Bi2 In2 Sc5 (space group Cmce, No. 64)
functional: r2SCAN+rVV10
G: 34 GPa
elastic modulus: 88 GPa

Ca2 In1 Pd2 (space group C2/c, No. 15)
functional: DFT-PBEsol
intrinsic (phonon-limited) resistivity along the easy transport direction at 300 K: 12.52 μΩ·cm
ratio of the resistivity along the least conductive direction to that along the most conductive: 2.43
phonon-limited electrical resistivity at 77 K from the Ziman formula: 3.86 μΩ·cm
temperature coefficient of the phonon-limited resistivity at 300 K: 0.350 % per K
τ_Drude(300 K): 27.6 fs
plasma frequency (PBEsol): 2.96 eV

LiScSeS (space group R3m)
functional: DFT-r2SCAN
formation energy per atom: -1.88 eV/atom

As1 Br2 Li5 S4(110) (space group Amm2, No. 38)
functional: r2SCAN+rVV10
surface formation energy: 0.37 J/m2

Ge1 Mn1 O3 (space group C2/c, No. 15)
functional: r2SCAN+U
mean atomic volume: 11.9 Å^3/atom
experiment: Ge1 Mn1 O3 (Pbca): volume = 12.07 Å³/atom (diffraction)

half-Heusler TaCoSn
functional: DFT-r2SCAN
compression modulus: 180 GPa

layered LiCrO2 (space group R-3m)
functional: r2SCAN+U
net magnetization: 0.00 Bohr magnetons per atom

Al1 P1 S1 Zn1 (space group R3m, No. 160)
functional: r2SCANh
computed minimum direct band gap: 3.19 eV
D_calc: 3.22 g/cm^3
decomposition energy ΔE_d (compound minus competing phases): -7 meV/atom

Cu1 O3 Ta1 (space group R3̄c, No. 167)
functional: DFT-r2SCAN
compression modulus: 236 GPa

InSb2Te4 (space group R-3m)
functional: r2SCAN+rVV10
G: 14 GPa
elastic modulus: 38 GPa

Co3 Ge5 Tb2(010) (space group Ibam, No. 72)
functional: DFT-r2SCAN
work function φ: 4.07 eV

As4 K2 Si1 Zn3 (space group C222, No. 21), temperature: 300, grain: 50, mass of: Zn, mass: 16.0
functional: Boltzmann equation in r2SCAN, with Zn's mass set to 16
orientation-averaged phonon thermal conductivity at 300 K from the Boltzmann transport equation using r²SCAN and a modified mass for one element: 1.88 W m⁻¹ K⁻¹
r2SCAN Boltzmann-transport lattice thermal conductivity κ_l along the best-conducting direction at 300 K after mass substitution on one element: 2.44 W m⁻¹ K⁻¹
lattice thermal conductivity along the least conductive direction at 300 K (BTE, r2SCAN, one element's atomic mass modified): 0.77 W m⁻¹ K⁻¹
κ_L,max/κ_L,min at 300 K (r²SCAN, BTE, mass of one element modified): 3.14
κ_lat (avg., isotopically pure, 300 K, r2SCAN-BTE, mass of one element modified): 1.89 W m⁻¹ K⁻¹
mean fractional linewidth ⟨Γ/ω⟩ at T = 300 K from the phonon BTE (r2SCAN, one element assigned a different mass): 3.41 %